{"compound": "MnCuPtAu", "space_group": "Pmmm", "method": "PBEsol", "net spin moment [μ_B/atom]": 0.00}
{"compound": "Y6InBiO2", "space_group": "Fm-3m", "system": "-0.5% uniaxial strain along [110]", "method": "PET-OMAD-S (machine-learned potential)", "E(ε) − E(0) [meV per atom]": 0.173, "axial stress under uniaxial loading (tensile positive) [GPa]": -0.558}
{"compound": "InGaPSb", "space_group": "Pmm2", "method": "HSE06", "calculated Eg (direct) [eV]": 0.544}
{"compound": "RbCuO2", "space_group": "Cmcm", "method": "r²SCAN", "volume [Å³/atom]": 19.4, "expt.": "volume = 19.50 Å³/atom (diffraction)"}